Calculated properties

formula	symmetry	system	method	remark	mean electron mass [electron masses]	expt.
carbon	Fd-3m, No. 227	+1.6% axial strain along [001] at fixed cross-section	GFN1-xTB (tight binding)	-	0.38	unstrained C (diamond, Fd-3m): electron mass = 0.386 m_e (single crystal, conductivity, time-resolved cyclotron resonance)
AlBN2	P3m1, No. 156	-2.25% uniaxial deformation along [1-100]	PBE+D4	doubtful	0.47	-
3C-silicon carbide	-	+2% uniaxial deformation along [001]	PBEsol	-	0.29	unstrained SiC (3C, F-43m): electron mass = 0.32 m_e (conductivity)
LaLuV2O8	I-4m2, No. 119	-	LDA	-	1.07	-
SrMg2Sb2	P-3m1, No. 164	-	PBEsol	-	0.29	-
GaAl2P2As	P3m1, No. 156	(0001) biaxial strain, ε = +3%	LDA	-	0.12	-
δ-HAlO2	Pmn2_1, No. 31	-	PBEsol	-	0.39	-
Ga3AlAs4	R3m, No. 160	-	LDA	-	0.04	-
CdZnS2	P-4m2, No. 115	at 2 GPa	PBEsol	-	0.15	-
lithium arsenide	P6_3/mmc, No. 194	fixed Li3P cell	PBEsol	-	0.26	-
rock salt potassium chloride	Fm-3m, No. 225	-	PBEsol	-	0.44	electron mass = 0.92 m_e (polaron, cyclotron resonance)
CsO3Cl	R3m	on the lattice of RbO3Cl	MS2	-	1.21	-
AlBAs2	P-4m2, No. 115	-	PBE	-	0.21	-
CaC2-type barium peroxide	-	at 7.5 GPa	r2SCAN	-	0.51	-
fluorite CdF2	Fm-3m	on the lattice of CaF2	LDA	-	0.37	unstrained CdF2 (Fm-3m): electron mass = 0.4 m_e
magnesite (magnesium carbonate)	-	(0001) biaxial strain, ε = -0.5%	TPSS	-	1.19	-
MgZn2S3	I-4m2	-	PBE+D4	-	0.19	-
InAlN2	R3m, No. 160	fixed GaAlN2 cell	r2SCAN+D4	-	0.23	-
Al2PSb	P-4m2, No. 115	+1.5% axial strain along [001] at fixed cross-section	WC	doubtful	0.27	-
hexagonal zinc sulfide	-	+3% biaxial strain in (0001), no Poisson relaxation	PBEsol	-	0.16	unstrained ZnS (P63mc): electron mass = 0.28 m_e (experimental value quoted from Madelung's 1992 compilation)
rutile MgF2	P42/mnm	+1% uniaxial strain along [001]	PBEsol	-	0.52	-
boron nitride	F-43m, No. 216	-	PBEsol	-	0.38	-
zinc blende gallium arsenide	F-43m, No. 216	-	PBE	-	0.03	electron mass = 0.067 m_e (cubic, 300 K)
rock-salt BaO	Fm-3m	-	WC	-	0.49	BaO (phase not stated): electron mass = 0.86 m_e (500 to 700 K, polaron, Hall mobility)